{"formula": "Cu1 O3 Sr2", "sg": "Immm", "xc": "r2SCANh", "band gap by r2SCANh [eV]": 2.59, "excess of the least direct gap over the band gap by r2SCANh [eV]": 0.10, "measured": "optical gap 1.5 eV (roughly, the absorption edge, at an unstated temperature)"}
{"formula": "CrF4", "sg": "C2/c", "xc": "r2SCANh", "band gap by r2SCANh [eV]": 2.53, "excess of the least direct gap over the band gap by r2SCANh [eV]": 0.02}